Calculated properties

r²SCAN gives orthorhombic BeSiN2 (space group Pna21) a lattice thermal conductivity along the most conductive direction at 300 K (BTE, r2SCAN) of 152.62 W m-1 K-1. r²SCAN predicts that GdAlO3 perovskite (space group Pnma) (temperature: 300) (remark: without scattering by spins) has a lattice thermal conductivity along the most conductive direction at 300 K (BTE, r2SCAN) of 11.11 W m-1 K-1, a Tr(κL)/3 of the isotopically pure material at 300 K (BTE, r2SCAN functional) of 10.24 W m-1 K-1, an aa component of the lattice thermal conductivity tensor at 300 K (BTE with r2SCAN force constants) of 11.11 W m-1 K-1, a b-axis lattice thermal conductivity at 300 K from the Boltzmann transport equation with r2SCAN of 8.94 W m-1 K-1 and a κph ∥ c (300 K, BTE, r2SCAN) of 10.37 W m-1 K-1. r2SCAN+rVV10 gives NdClF2 (space group R-3m) a lattice thermal conductivity along the most conductive direction at 300 K (BTE, r2SCAN) of 2.74 W m-1 K-1. r²SCAN gives AlAsO4 (space group P3221) a lattice thermal conductivity along the most conductive direction at 300 K (BTE, r2SCAN) of 7.34 W m-1 K-1. r²SCAN predicts that InGa2N3 (space group Cmc21, orthorhombic) (temperature: 300) has a lattice thermal conductivity along the most conductive direction at 300 K (BTE, r2SCAN) of 68.99 W m-1 K-1, a Tr(κL)/3 of the isotopically pure material at 300 K (BTE, r2SCAN functional) of 69.82 W m-1 K-1, a four-phonon contribution to the total scattering rate of heat-carrying phonons at 300 K (BTE, r2SCAN) of 4.0 %, a phonon MFP at 50% of cumulative κL at 300 K from the Boltzmann transport equation with r2SCAN of 441.9 nm, an aa component of the lattice thermal conductivity tensor at 300 K (BTE with r2SCAN force constants) of 62.04 W m-1 K-1 and a b-axis lattice thermal conductivity at 300 K from the Boltzmann transport equation with r2SCAN of 67.26 W m-1 K-1. r²SCAN gives Cs2NaP3O9 (space group P213, cubic) (temperature: 300) a lattice thermal conductivity along the most conductive direction at 300 K (BTE, r2SCAN) of 0.39 W m-1 K-1, a Tr(κL)/3 of the isotopically pure material at 300 K (BTE, r2SCAN functional) of 0.39 W m-1 K-1, a four-phonon contribution to the total scattering rate of heat-carrying phonons at 300 K (BTE, r2SCAN) of 16.0 %, a phonon MFP at 50% of cumulative κL at 300 K from the Boltzmann transport equation with r2SCAN of 11.3 nm, an aa component of the lattice thermal conductivity tensor at 300 K (BTE with r2SCAN force constants) of 0.39 W m-1 K-1 and a b-axis lattice thermal conductivity at 300 K from the Boltzmann transport equation with r2SCAN of 0.39 W m-1 K-1. r2SCAN+rVV10 gives AlSiP (space group P3m1, trigonal) (temperature: 300, grain: 20) a lattice thermal conductivity along the most conductive direction at 300 K (BTE, r2SCAN) of 93.62 W m-1 K-1, a Tr(κL)/3 of the isotopically pure material at 300 K (BTE, r2SCAN functional) of 90.83 W m-1 K-1, a four-phonon contribution to the total scattering rate of heat-carrying phonons at 300 K (BTE, r2SCAN) of 7.8 %, a phonon MFP at 50% of cumulative κL at 300 K from the Boltzmann transport equation with r2SCAN of 224.6 nm, an aa component of the lattice thermal conductivity tensor at 300 K (BTE with r2SCAN force constants) of 93.62 W m-1 K-1 and a b-axis lattice thermal conductivity at 300 K from the Boltzmann transport equation with r2SCAN of 93.62 W m-1 K-1. r²SCAN predicts that ordered BeSn0.5Ge0.5P2 (space group Pmn21, orthorhombic) has a lattice thermal conductivity along the most conductive direction at 300 K (BTE, r2SCAN) of 45.02 W m-1 K-1 and a lattice thermal conductivity enhancement on isotopic purification at 300 K (r2SCAN) of 18.5 %. r²SCAN predicts that LuAP (LuAlO3) (temperature: 300) has a lattice thermal conductivity along the most conductive direction at 300 K (BTE, r2SCAN) of 11.72 W m-1 K-1, a Tr(κL)/3 of the isotopically pure material at 300 K (BTE, r2SCAN functional) of 11.25 W m-1 K-1, a four-phonon contribution to the total scattering rate of heat-carrying phonons at 300 K (BTE, r2SCAN) of 4.9 %, a phonon MFP at 50% of cumulative κL at 300 K from the Boltzmann transport equation with r2SCAN of 90.9 nm, an aa component of the lattice thermal conductivity tensor at 300 K (BTE with r2SCAN force constants) of 10.36 W m-1 K-1 and a b-axis lattice thermal conductivity at 300 K from the Boltzmann transport equation with r2SCAN of 11.72 W m-1 K-1. When it is measured, the thermal conductivity is 11 W/(m K) (perovskite, 298 K, undoped, average of literature values). r²SCAN predicts that ZrSn3O8 (space group Immm, orthorhombic) (temperature: 300) has a lattice thermal conductivity along the most conductive direction at 300 K (BTE, r2SCAN) of 33.67 W m-1 K-1, a Tr(κL)/3 of the isotopically pure material at 300 K (BTE, r2SCAN functional) of 29.24 W m-1 K-1, a four-phonon contribution to the total scattering rate of heat-carrying phonons at 300 K (BTE, r2SCAN) of 4.0 %, a phonon MFP at 50% of cumulative κL at 300 K from the Boltzmann transport equation with r2SCAN of 66.7 nm, an aa component of the lattice thermal conductivity tensor at 300 K (BTE with r2SCAN force constants) of 25.55 W m-1 K-1 and a b-axis lattice thermal conductivity at 300 K from the Boltzmann transport equation with r2SCAN of 25.43 W m-1 K-1. r2SCAN+rVV10 gives Ge4TeSe3 (space group R3m) a lattice thermal conductivity along the most conductive direction at 300 K (BTE, r2SCAN) of 2.45 W m-1 K-1. r²SCAN gives LaAlTeO6 (space group P-6c2, hexagonal) (temperature: 300) a lattice thermal conductivity along the most conductive direction at 300 K (BTE, r2SCAN) of 11.73 W m-1 K-1, a Tr(κL)/3 of the isotopically pure material at 300 K (BTE, r2SCAN functional) of 11.67 W m-1 K-1, a four-phonon contribution to the total scattering rate of heat-carrying phonons at 300 K (BTE, r2SCAN) of 2.9 %, a phonon MFP at 50% of cumulative κL at 300 K from the Boltzmann transport equation with r2SCAN of 49.9 nm, an aa component of the lattice thermal conductivity tensor at 300 K (BTE with r2SCAN force constants) of 11.73 W m-1 K-1 and a b-axis lattice thermal conductivity at 300 K from the Boltzmann transport equation with r2SCAN of 11.73 W m-1 K-1. r²SCAN predicts that Cs4NiPdSbP3 (space group Amm2, orthorhombic) (temperature: 300) has a lattice thermal conductivity along the most conductive direction at 300 K (BTE, r2SCAN) of 0.34 W m-1 K-1, a Tr(κL)/3 of the isotopically pure material at 300 K (BTE, r2SCAN functional) of 0.28 W m-1 K-1, a four-phonon contribution to the total scattering rate of heat-carrying phonons at 300 K (BTE, r2SCAN) of 18.8 %, a phonon MFP at 50% of cumulative κL at 300 K from the Boltzmann transport equation with r2SCAN of 4.8 nm, an aa component of the lattice thermal conductivity tensor at 300 K (BTE with r2SCAN force constants) of 0.33 W m-1 K-1 and a b-axis lattice thermal conductivity at 300 K from the Boltzmann transport equation with r2SCAN of 0.34 W m-1 K-1. r²SCAN gives Sn3As4 (space group P-43m, cubic) (temperature: 300) a lattice thermal conductivity along the most conductive direction at 300 K (BTE, r2SCAN) of 9.81 W m-1 K-1, a Tr(κL)/3 of the isotopically pure material at 300 K (BTE, r2SCAN functional) of 10.20 W m-1 K-1, a four-phonon contribution to the total scattering rate of heat-carrying phonons at 300 K (BTE, r2SCAN) of 9.1 %, a phonon MFP at 50% of cumulative κL at 300 K from the Boltzmann transport equation with r2SCAN of 69.1 nm, an aa component of the lattice thermal conductivity tensor at 300 K (BTE with r2SCAN force constants) of 9.81 W m-1 K-1 and a b-axis lattice thermal conductivity at 300 K from the Boltzmann transport equation with r2SCAN of 9.81 W m-1 K-1. r²SCAN gives Mg2InO2(BO3) (space group P2/m) (temperature: 300) a lattice thermal conductivity along the most conductive direction at 300 K (BTE, r2SCAN) of 13.67 W m-1 K-1, a Tr(κL)/3 of the isotopically pure material at 300 K (BTE, r2SCAN functional) of 9.81 W m-1 K-1, a four-phonon contribution to the total scattering rate of heat-carrying phonons at 300 K (BTE, r2SCAN) of 9.0 %, a phonon MFP at 50% of cumulative κL at 300 K from the Boltzmann transport equation with r2SCAN of 25.7 nm, an aa component of the lattice thermal conductivity tensor at 300 K (BTE with r2SCAN force constants) of 4.86 W m-1 K-1 and a b-axis lattice thermal conductivity at 300 K from the Boltzmann transport equation with r2SCAN of 13.67 W m-1 K-1. r2SCAN+rVV10 gives SnGeTe2 (space group Pmc21) a lattice thermal conductivity along the most conductive direction at 300 K (BTE, r2SCAN) of 2.77 W m-1 K-1. r2SCAN+rVV10 gives Zn2Sn3Te5 (space group R3m, rhombohedral) (temperature: 300) a lattice thermal conductivity along the most conductive direction at 300 K (BTE, r2SCAN) of 2.16 W m-1 K-1, a Tr(κL)/3 of the isotopically pure material at 300 K (BTE, r2SCAN functional) of 1.76 W m-1 K-1, a four-phonon contribution to the total scattering rate of heat-carrying phonons at 300 K (BTE, r2SCAN) of 12.2 %, a phonon MFP at 50% of cumulative κL at 300 K from the Boltzmann transport equation with r2SCAN of 17.2 nm, an aa component of the lattice thermal conductivity tensor at 300 K (BTE with r2SCAN force constants) of 2.16 W m-1 K-1 and a b-axis lattice thermal conductivity at 300 K from the Boltzmann transport equation with r2SCAN of 2.16 W m-1 K-1. r²SCAN gives BeB2S4 (space group Pc, monoclinic) a lattice thermal conductivity along the most conductive direction at 300 K (BTE, r2SCAN) of 49.29 W m-1 K-1. r²SCAN predicts that Ag2HgSiTe4 (space group I-4) (temperature: 300) has a lattice thermal conductivity along the most conductive direction at 300 K (BTE, r2SCAN) of 0.50 W m-1 K-1, a Tr(κL)/3 of the isotopically pure material at 300 K (BTE, r2SCAN functional) of 0.50 W m-1 K-1, a four-phonon contribution to the total scattering rate of heat-carrying phonons at 300 K (BTE, r2SCAN) of 32.8 %, a phonon MFP at 50% of cumulative κL at 300 K from the Boltzmann transport equation with r2SCAN of 26.7 nm, an aa component of the lattice thermal conductivity tensor at 300 K (BTE with r2SCAN force constants) of 0.50 W m-1 K-1 and a b-axis lattice thermal conductivity at 300 K from the Boltzmann transport equation with r2SCAN of 0.50 W m-1 K-1. r²SCAN gives WO2 (space group P21, monoclinic) (temperature: 300) a lattice thermal conductivity along the most conductive direction at 300 K (BTE, r2SCAN) of 33.98 W m-1 K-1, a Tr(κL)/3 of the isotopically pure material at 300 K (BTE, r2SCAN functional) of 29.19 W m-1 K-1, a four-phonon contribution to the total scattering rate of heat-carrying phonons at 300 K (BTE, r2SCAN) of 1.4 %, a phonon MFP at 50% of cumulative κL at 300 K from the Boltzmann transport equation with r2SCAN of 145.4 nm, an aa component of the lattice thermal conductivity tensor at 300 K (BTE with r2SCAN force constants) of 33.81 W m-1 K-1 and a b-axis lattice thermal conductivity at 300 K from the Boltzmann transport equation with r2SCAN of 24.26 W m-1 K-1. r2SCAN+rVV10 predicts that ZnBeTe2 (space group P-4m2, tetragonal) (temperature: 300) has a lattice thermal conductivity along the most conductive direction at 300 K (BTE, r2SCAN) of 22.66 W m-1 K-1, a Tr(κL)/3 of the isotopically pure material at 300 K (BTE, r2SCAN functional) of 23.42 W m-1 K-1, a four-phonon contribution to the total scattering rate of heat-carrying phonons at 300 K (BTE, r2SCAN) of 11.6 %, a phonon MFP at 50% of cumulative κL at 300 K from the Boltzmann transport equation with r2SCAN of 119.8 nm, an aa component of the lattice thermal conductivity tensor at 300 K (BTE with r2SCAN force constants) of 22.66 W m-1 K-1 and a b-axis lattice thermal conductivity at 300 K from the Boltzmann transport equation with r2SCAN of 22.66 W m-1 K-1. r2SCAN+rVV10 gives Cs2PtTe8Se8 (space group P-4b2, tetragonal) (temperature: 300) a lattice thermal conductivity along the most conductive direction at 300 K (BTE, r2SCAN) of 0.29 W m-1 K-1, a Tr(κL)/3 of the isotopically pure material at 300 K (BTE, r2SCAN functional) of 0.26 W m-1 K-1, a four-phonon contribution to the total scattering rate of heat-carrying phonons at 300 K (BTE, r2SCAN) of 14.0 %, a phonon MFP at 50% of cumulative κL at 300 K from the Boltzmann transport equation with r2SCAN of 7.8 nm, an aa component of the lattice thermal conductivity tensor at 300 K (BTE with r2SCAN force constants) of 0.29 W m-1 K-1 and a b-axis lattice thermal conductivity at 300 K from the Boltzmann transport equation with r2SCAN of 0.29 W m-1 K-1. r²SCAN predicts that AlTaO4 (space group I41md) (temperature: 300) has a lattice thermal conductivity along the most conductive direction at 300 K (BTE, r2SCAN) of 11.04 W m-1 K-1, a Tr(κL)/3 of the isotopically pure material at 300 K (BTE, r2SCAN functional) of 10.92 W m-1 K-1, a four-phonon contribution to the total scattering rate of heat-carrying phonons at 300 K (BTE, r2SCAN) of 4.1 %, a phonon MFP at 50% of cumulative κL at 300 K from the Boltzmann transport equation with r2SCAN of 40.2 nm, an aa component of the lattice thermal conductivity tensor at 300 K (BTE with r2SCAN force constants) of 11.04 W m-1 K-1 and a b-axis lattice thermal conductivity at 300 K from the Boltzmann transport equation with r2SCAN of 11.04 W m-1 K-1. Experimentally, AlTaO4 (C2/m) has a thermal conductivity of 3.9 W/(m K) (polycrystal, 94.5% dense, 298 K, laser flash with DSC heat capacity). r2SCAN+rVV10 gives Cs3InSb2 (space group C2/m, monoclinic) (temperature: 300) a lattice thermal conductivity along the most conductive direction at 300 K (BTE, r2SCAN) of 0.44 W m-1 K-1, a Tr(κL)/3 of the isotopically pure material at 300 K (BTE, r2SCAN functional) of 0.30 W m-1 K-1, a four-phonon contribution to the total scattering rate of heat-carrying phonons at 300 K (BTE, r2SCAN) of 14.0 %, a phonon MFP at 50% of cumulative κL at 300 K from the Boltzmann transport equation with r2SCAN of 8.5 nm, an aa component of the lattice thermal conductivity tensor at 300 K (BTE with r2SCAN force constants) of 0.23 W m-1 K-1 and a b-axis lattice thermal conductivity at 300 K from the Boltzmann transport equation with r2SCAN of 0.44 W m-1 K-1. r²SCAN gives huntite CaMg3(CO3)4 (temperature: 300) a lattice thermal conductivity along the most conductive direction at 300 K (BTE, r2SCAN) of 3.10 W m-1 K-1, a Tr(κL)/3 of the isotopically pure material at 300 K (BTE, r2SCAN functional) of 3.13 W m-1 K-1, a four-phonon contribution to the total scattering rate of heat-carrying phonons at 300 K (BTE, r2SCAN) of 39.0 %, a phonon MFP at 50% of cumulative κL at 300 K from the Boltzmann transport equation with r2SCAN of 5.1 nm, an aa component of the lattice thermal conductivity tensor at 300 K (BTE with r2SCAN force constants) of 3.10 W m-1 K-1 and a b-axis lattice thermal conductivity at 300 K from the Boltzmann transport equation with r2SCAN of 3.10 W m-1 K-1. r²SCAN gives ScSbO4 (space group P21/c, monoclinic) a lattice thermal conductivity along the most conductive direction at 300 K (BTE, r2SCAN) of 24.51 W m-1 K-1. r²SCAN gives BeSeO4 (space group I-4) (temperature: 300) a lattice thermal conductivity along the most conductive direction at 300 K (BTE, r2SCAN) of 19.09 W m-1 K-1, a Tr(κL)/3 of the isotopically pure material at 300 K (BTE, r2SCAN functional) of 17.82 W m-1 K-1, a four-phonon contribution to the total scattering rate of heat-carrying phonons at 300 K (BTE, r2SCAN) of 20.9 %, a phonon MFP at 50% of cumulative κL at 300 K from the Boltzmann transport equation with r2SCAN of 37.2 nm, an aa component of the lattice thermal conductivity tensor at 300 K (BTE with r2SCAN force constants) of 19.09 W m-1 K-1 and a b-axis lattice thermal conductivity at 300 K from the Boltzmann transport equation with r2SCAN of 19.09 W m-1 K-1. r²SCAN gives MgNi3O6 (space group Cmmm, orthorhombic) (temperature: 300) a lattice thermal conductivity along the most conductive direction at 300 K (BTE, r2SCAN) of 40.74 W m-1 K-1, a Tr(κL)/3 of the isotopically pure material at 300 K (BTE, r2SCAN functional) of 35.34 W m-1 K-1, a four-phonon contribution to the total scattering rate of heat-carrying phonons at 300 K (BTE, r2SCAN) of 8.4 %, a phonon MFP at 50% of cumulative κL at 300 K from the Boltzmann transport equation with r2SCAN of 98.5 nm, an aa component of the lattice thermal conductivity tensor at 300 K (BTE with r2SCAN force constants) of 35.13 W m-1 K-1 and a b-axis lattice thermal conductivity at 300 K from the Boltzmann transport equation with r2SCAN of 25.86 W m-1 K-1. r²SCAN gives RuBeSi (space group I4mm, tetragonal) (temperature: 300) (remark: without scattering by electrons) a lattice thermal conductivity along the most conductive direction at 300 K (BTE, r2SCAN) of 27.29 W m-1 K-1, a Tr(κL)/3 of the isotopically pure material at 300 K (BTE, r2SCAN functional) of 28.85 W m-1 K-1, an aa component of the lattice thermal conductivity tensor at 300 K (BTE with r2SCAN force constants) of 27.29 W m-1 K-1, a b-axis lattice thermal conductivity at 300 K from the Boltzmann transport equation with r2SCAN of 27.29 W m-1 K-1 and a κph ∥ c (300 K, BTE, r2SCAN) of 24.42 W m-1 K-1. r2SCAN+rVV10 gives Cu2AuTaTe4 (space group P-42m) (temperature: 300) a lattice thermal conductivity along the most conductive direction at 300 K (BTE, r2SCAN) of 3.35 W m-1 K-1, a Tr(κL)/3 of the isotopically pure material at 300 K (BTE, r2SCAN functional) of 3.25 W m-1 K-1, a four-phonon contribution to the total scattering rate of heat-carrying phonons at 300 K (BTE, r2SCAN) of 9.2 %, a phonon MFP at 50% of cumulative κL at 300 K from the Boltzmann transport equation with r2SCAN of 120.5 nm, an aa component of the lattice thermal conductivity tensor at 300 K (BTE with r2SCAN force constants) of 3.35 W m-1 K-1 and a b-axis lattice thermal conductivity at 300 K from the Boltzmann transport equation with r2SCAN of 3.35 W m-1 K-1. r2SCAN+rVV10 gives Sn3Te2Se (space group Cm) a lattice thermal conductivity along the most conductive direction at 300 K (BTE, r2SCAN) of 1.39 W m-1 K-1. r²SCAN predicts that GaAlTeO6 (space group P42nm, tetragonal) (temperature: 300) has a lattice thermal conductivity along the most conductive direction at 300 K (BTE, r2SCAN) of 25.44 W m-1 K-1, a Tr(κL)/3 of the isotopically pure material at 300 K (BTE, r2SCAN functional) of 24.22 W m-1 K-1, a four-phonon contribution to the total scattering rate of heat-carrying phonons at 300 K (BTE, r2SCAN) of 2.3 %, a phonon MFP at 50% of cumulative κL at 300 K from the Boltzmann transport equation with r2SCAN of 86.1 nm, an aa component of the lattice thermal conductivity tensor at 300 K (BTE with r2SCAN force constants) of 22.81 W m-1 K-1 and a b-axis lattice thermal conductivity at 300 K from the Boltzmann transport equation with r2SCAN of 22.81 W m-1 K-1.